First-principles data

With DFT (PBE), we obtain for AgTaS₃ in Cmcm a lattice constant a of 3.393 Å, a lattice constant b of 14.31 Å and a lattice constant c of 7.780 Å. In experiments on AgTaS3 (Cmcm), a = 3.376, b = 14.061, c = 7.749 Å (diffraction, on the paper's own axes).

Calculations on Sn₃ZnO₄ in I4mm with PBE+D3(BJ) yield a lattice constant a of 5.442 Å and a lattice constant c of 9.213 Å.

Calculations on HfZrCN in Pmn2₁ with DFT (PBE) yield a lattice constant a of 3.221 Å, a lattice constant b of 5.535 Å and a lattice constant c of 5.572 Å.

With DFT (PBE), we obtain for GeSc₂Te₄ in I4̄m2 a lattice constant a of 5.922 Å and a lattice constant c of 11.74 Å.

Calculations on NbMo₅ in Cmmm with DFT (PBEsol) yield a lattice constant a of 3.146 Å, a lattice constant b of 4.466 Å, a lattice constant c of 13.33 Å, a density of 10.15 g/cm³, a mean distance to the nearest neighbour of 2.697 Å and a shortest distance between two atoms of 2.687 Å.

Calculations on Au3Sb4Sn2 in P-3m1 with DFT (PBEsol) yield a lattice constant a of 4.719 Å and a lattice constant c of 11.88 Å.

Calculations on C at the N position (site 1 of 4) in YSc₂InN₄ in Pmm2 ((001) biaxial strain ε_∥ = +2% (ordered-cell indexing), 6.25% C) with DFT (PBEsol) yield a lattice constant a of 3.331 Å, a lattice constant b of 4.715 Å, a lattice constant c of 6.477 Å, a mean distance from the doped site to its 6 nearest neighbours of 2.348 Å and a change in volume per atom of 0.244 %.

With r2SCAN meta-GGA, we obtain for C substituting for N (site 4 of 4) in Al3N2P in P3m1 (8.33% C) a lattice constant a of 3.309 Å, a lattice constant c of 16.73 Å, a mean distance from the doped site to its 4 nearest neighbours of 1.962 Å and a change in volume per atom of -0.074 %.